Simulation summary

Q: What does r²SCAN+rVV10 give for Be6SnTe8 [P-42m]?
A: The bulk modulus is 51 GPa.

Task: estimate the r²SCAN+rVV10 result for ZnInSbTe [No. 160].
Answer: bulk modulus 47 GPa

Task: estimate the r²SCAN+U result for copper metagermanate [No. 148].
Answer: bulk modulus 74 GPa
In the lab, CuGeO3 (Pmma) shows a bulk modulus of 40 GPa (energy-dispersive synchrotron X-ray diffraction).

Task: estimate the r²SCAN result for TbPoF [No. 198].
Answer: bulk modulus 61 GPa